BaAuGa (P213): calculated and measured properties

Lattice constant a. Calculations give 6.902 Å with PBEsol and 6.971 Å with r2SCAN. Measurements give 6.935 Å.